| formula | space group | case | theory | remark | result | experimental value |
|---|---|---|---|---|---|---|
| ordered CdSe0.5Te0.5 | P4/nmm, No. 129 | (100) slab, 4.2 Å film | WC | - | IP 4.77 eV | - |
| Ti3Cr3C2N4 | P3m1 | Mn substituting for Cr (site 3 of 3), 11.1% Mn | BLYP | doubtful | average DOS within approximately ±0.4 eV of the Fermi level 0.495 states/eV per atom; DOS spin polarization near E_F 19.48 %; total spin moment per cell 17.06 Bohr magnetons; maximum local spin moment 2.083 Bohr magnetons | - |
| Ga3AsP2 | P21 | Si substituting for Ga (site 2 of 3), 1 in 12 | rSCAN | doubtful: it includes the strain energy of another functional's geometry | substitution energy E_sub 1.51 eV | - |
| TiO2 | P3121 | N substituting for O, 1 in 18 | PBE0 | - | calculated energy separation between the highest filled and lowest empty states 2.948 eV; total spin moment per cell 1 Bohr magnetons; maximum local spin moment 0.614 Bohr magnetons | - |
| HfZrCN | R3m | - | DFT-PBEsol | - | average DOS within approximately ±0.4 eV of the Fermi level 0.236 states/eV per atom | - |
| Sn13Co4La3 | Pm-3n, No. 223 | neutral tin vacancy defect (VSn) (12-fold site), 40-atom cell | LAK | - | average DOS within approximately ±0.4 eV of the Fermi level 0.322 states/eV per atom | - |
| Zn2MgO3 | Imm2, No. 44 | neutral zinc antisite on the magnesium site (ZnMg), under +1% of biaxial strain in the (100) plane ({110} on the underlying cubic axes), 30-atom cell | HSE06@PBE | - | calculated largest energy gap near the Fermi level 3.016 eV; calculated energy separation between the highest filled and lowest empty states 3.016 eV | Zn2MgO3 (alloy, P63mc): band gap 3.99 eV (film, optical transmission) |
| CuSe2 | Pnnm | (100) surface, 12.4 Å film | DFT-PBEsol | - | E_surf 0.53 J/m^2 | - |
| VCrMo2N4 | P-3m1 | - | SevenNet-0 (machine-learned potential) | - | volume per atom 9.4 Å^3/atom | - |
| Si-I | - | (111) slab, 18.9 Å film, hydrogen-capped | DFT-r2SCAN | - | calculated band-gap energy 1.07 eV | bulk Si (adamantine, Fd-3m): band gap 1.12 eV (300 K) |
| VTiO4 | Cmmm, No. 65 | (010) slab, 9.9 Å film | DFT-PBE | - | work function 5.39 eV | - |
| HgGeNAs | P3m1 | (11-20) surface, 5.8 Å film | DFT-PBE | - | EA 4.74 eV | - |
| CdTe | P3m1 | Bi substituting for Te, 1 in 18 | PBE+D3(BJ) | doubtful | total spin moment per cell 0.500 Bohr magnetons; maximum local spin moment 0.230 Bohr magnetons | - |
| ThCr2Si2-type Rh2BaAs2 | I4/mmm, No. 139 | (101) slab, 7.7 Å film | r2SCAN+rVV10 | doubtful | work function 3.84 eV | - |
| ordered Al0.375Ga0.625Te0.25Se0.375S0.375 | P3m1, No. 156 | - | PBE+D3(BJ) | - | ρ 4.295 g/cm3; avg. NN distance r_NN 2.453 Å; cell parameter a 3.774 Å; length of lattice vector c 31.91 Å; average nearest-neighbor distance around Ga (CN = 4) 2.482 Å; average nearest-neighbor distance around Al (CN = 4) 2.459 Å | - |
| body-centered tetragonal In | - | (001) slab, 13.7 Å film | optB88-vdW | - | work function 3.85 eV | In (I4/mmm): work function 4.09 eV (polycrystal, photoelectric effect) |
| SnCs2Br2I4 | I4/mmm, No. 139 | (101) slab, 6.8 Å film | PET-OMat-S (machine-learned potential) | - | E_surf 0.03 J/m^2 | - |
| SnZrS4 | P2/m, No. 10 | two-dimensional structure, 2 layers | optB86b-vdW | - | EA 6.50 eV | - |
| MgPbSe2 | R-3m, No. 166 | - | DFT-PBE | - | volume per atom 25.4 Å^3/atom | - |
| Ni4Fe3 | C2/m, No. 12 | (001) slab, 17.4 Å film | SevenNet-0 (machine-learned potential) | - | E_surf 1.46 J/m^2 | - |
| CdTeMoO6 | P-421m, No. 113 | - | rev-vdW-DF2 | - | calculated largest energy gap near the Fermi level 3.005 eV; calculated energy separation between the highest filled and lowest empty states 3.005 eV | band gap 3.59 eV (tetragonal) |
| HfN | P63/mmc | under -3% of biaxial strain in the (0001) plane | DFT-r2SCAN | - | average DOS within approximately ±0.4 eV of the Fermi level 0.251 states/eV per atom | - |
| InGaO3 | Cm, No. 8 | - | DFT-PBEsol | - | calculated band-gap energy 0.97 eV | InGaO3 (β-Ga2O3 type, C2/m): band gap 3.3 eV (approximate) |
| ordered Zr0.4Ti0.6N | C2/m, No. 12 | (001) slab, 14.6 Å film | PET-MAD-S 1.6 (machine-learned potential) | - | E_surf 2.01 J/m^2 | - |
| InGaN2 | P3m1 | neutral H interstitial, 36-atom cell, from the pure elements | WC | doubtful: it includes the strain energy of another functional's geometry | energy of formation 0.93 eV | - |
| Na2Au2TeSe | Amm2 | (010) surface, 9.3 Å film | DFT-PBE | - | E_surf 0.04 J/m^2 | - |
| ZnPS3 | C2/m, No. 12 | two-dimensional structure, 3 layers | PBE+D3(BJ) | - | EA 3.91 eV | - |
| Ta5Zr2C7 | C2/m, No. 12 | - | DFT-PBEsol | - | average DOS within approximately ±0.4 eV of the Fermi level 0.291 states/eV per atom | - |
| 2H-SiC | P63mc | (10-10) surface, 5.4 Å film, hydrogen-capped | DFT-PBE | - | calculated band-gap energy 3.44 eV | bulk SiC (2H, P63mc): band gap 3.2 eV |
| PdCo4 | Immm, No. 71 | (010) slab, 7.1 Å film | DFT-PBE | - | E_surf 2.19 J/m^2 | - |
| rutile-type SiO2 | - | (110) slab, 11.9 Å film | HSE06@PBE | - | IP 9.35 eV | SiO2 (amorphous): ionisation energy 9.4 eV |
| cubic diamond (C) | - | neutral interstitial lithium (Li_i), 32-atom cell, from the pure elements | DFT-PBE | - | energy of formation 8.31 eV | - |